DFT results

At the GGA-PBE level, the (010) surface of M'-YTaO4 in P2/c (5.4 Å film) (remark: doubtful: it includes the strain energy of another functional's geometry) shows a surface energy σ of 0.55 J/m^2.
At the GGA-PBEsol level, the (010) surface of TaW2Mo in Cmm2 (6.8 Å film) shows a WF of 4.84 eV.
According to PET-MAD-S 1.6 (machine-learned potential), the (110) face of ordered Zr₀.₂Ti₀.₈N in No. 139 (slab thickness = 8.5 Å) has a surface energy σ of 1.24 J/m^2.
According to r2SCAN+rVV10, Br₃Cl₃Cs₂Ti in No. 160 has a calculated band gap of 1.89 eV.
According to PBE+D3(BJ), a Ta substitutional on Hf (Ta(Hf)) in 1T-HfSe₂ in No. 164 (sublattice concentration 1/9) (remark: doubtful) has a cell spin magnetic moment of 0.321 μ_B and a maximum local spin moment of 0.086 μ_B.
At the GGA-PBEsol level, Ga substituting for Sn (site 1 of 2) in MgCdSn2O6 in R3 (1 in 8) shows a ΔE_sub of 1.64 eV.
At the GGA-PBE level, a F substitutional on O (F(O)) (site 4 of 5) in ordered Mg₀.₄Zn₀.₆O in No. 160 (sublattice concentration 1/15) shows a lattice parameter a of 3.291 Å, a lattice parameter c of 40.08 Å, an average bond length at the dopant site (4 nearest neighbors) of 2.217 Å and a per-atom volume change ΔV/V_0 of 2.074 %.
According to GGA-PBEsol, Mo₂TaW₃ in No. 38 has an atomic volume of 15.8 Å³ per atom.
At the PBE+D3(BJ) level, the (100) surface of Ga2BAsSb2 in Imm2 (5.9 Å film) shows a WF of 4.68 eV.
At the GGA-PBEsol level, ordered AlAs₀.₈Sb₀.₂ in No. 119 (remark: without LO-TO splitting) shows a highest phonon wavenumber at q = 0 (without LO–TO splitting) of 373 cm⁻¹.
At the LDA level, a sheet of NbWSe4 in Cm (2 layers) shows a WF of 5.70 eV.
At the GGA-PBEsol level, the (110) face of zincblende BeS in No. 216 (slab thickness = 20.7 Å) shows an electron affinity of 3.72 eV.
According to RPBE, the (010) surface of ScGaAlN3 in Imm2 (6.5 Å film) has an electron affinity of 2.31 eV.
At the r²SCAN level, a film, in (100) orientation, of ordered Ta₀.₈Nb₀.₂C (film thickness ~9 Å, {211}-oriented with respect to the parent cubic axes, Ti in place of the outermost Ta) shows a WF of 3.98 eV.
At the LAK level, Co₂Sb₂TiZr in No. 115 shows a calculated band gap of 1.22 eV.
At the GGA-PBE level, GeSc₂SeTe₃ in No. 44 shows an atomic volume of 27.9 Å³ per atom.
According to r²SCAN, the (100) face of ordered Mg₀.₈Zn₀.₂O in No. 12 (slab thickness = 17.2 Å) has a mean nearest-neighbor separation of 2.021 Å, a height difference between the highest and lowest nuclei in the film of 16.22 Å and a smallest interatomic separation of 1.859 Å.
At the GGA-PBE level, a Si substitutional on Al (Si(Al)) (10-fold site) in Al₉AuCaCo in No. 187 (sublattice concentration 1/18) shows a density of electronic states g(E) within roughly 0.4 eV on either side of the Fermi level of 0.382 states/eV per atom.
According to rev-vdW-DF2, a two-dimensional crystal of GeSb₂Zn in No. 115 (1 monolayer) (remark: doubtful) has a cleavage energy of 0.56 J/m^2.
At the r2SCAN+rVV10 level, SnGeSe2 in Pmc21 shows a calculated band gap of 0.89 eV.
At the r²SCAN level, neutral interstitial Al (Alᵢ) in hcp Al (48-site supercell, all Δμ = 0 relative to the elemental phases) (remark: doubtful: it includes the strain energy of another functional's geometry) shows an energy of formation of 2.84 eV.
According to GGA-PBE, In2AlGaN4 in Pm has a crystallographic density D_x of 5.908 g/cm³, a mean nearest-neighbor separation of 1.982 Å, a lattice parameter a of 5.414 Å, a lattice constant b of 3.355 Å, a lattice parameter c of 5.917 Å and a conventional unit-cell parameter β of 90.23 degrees.
According to PET-OMat-S (machine-learned potential), TaNbN2 in Pmm2 has a ΔH_f of -1.17 eV per atom.
At the GGA-PBEsol level, the (110) face of monoclinic Ga₂O₃ (slab thickness = 12.0 Å) (remark: doubtful: it includes the strain energy of another functional's geometry) shows a surface energy σ of 1.73 J/m^2.
At the LDA level, a two-dimensional crystal of HfTe₂ in No. 164 (layer count 2) shows a density of electronic states g(E) within roughly 0.2 eV on either side of the Fermi level of 0.282 states/eV per atom.
At the GGA-PBE level, Cl₃CoCs in No. 194 shows a maximum local spin moment of 2.479 μ_B. As measured, Cl3CoCs (P63/mmc) has an ordered moment of 3.11 μB (for Co, extrapolated to 0 K, by neutron diffraction, on a single crystal).
According to r²SCAN, a neutral C vacancy defect (Vac(C)) (next to 6 Mo) in C₅Mo₂NbW₂ in No. 156 (40-site supercell, all Δμ = 0 relative to the elemental phases) has an energy of formation of 2.14 eV.
At the LDA level, the (112̄0) face of delafossite CoO₂Pd in No. 166 (slab thickness = 4.3 Å) shows a density of electronic states g(E) within roughly 0.2 eV on either side of the Fermi level of 0.957 states/eV per atom.
At the PBE+D3(BJ) level, a two-dimensional crystal of 1T-HfS₂ in No. 164 (1 monolayer) shows an electron band mass of 0.42 m0.
At the MS2 level, a neutral N vacancy defect (Vac(N)) in chalcopyrite MgN₂Si in No. 122 (simulation box of 32 atoms) shows a cell spin magnetic moment of 1 μ_B and a maximum local spin moment of 0.131 μ_B.
At the r²SCAN level, the (11-20) surface of Hf2CN in R-3m (6.4 Å film) shows a density of electronic states g(E) within roughly 0.2 eV on either side of the Fermi level of 0.333 states/eV per atom.
According to optB86b-vdW, the (110) surface of Hf in Fm-3m (4.7 Å film) has a density of electronic states g(E) within roughly 0.2 eV on either side of the Fermi level of 1.424 states/eV per atom.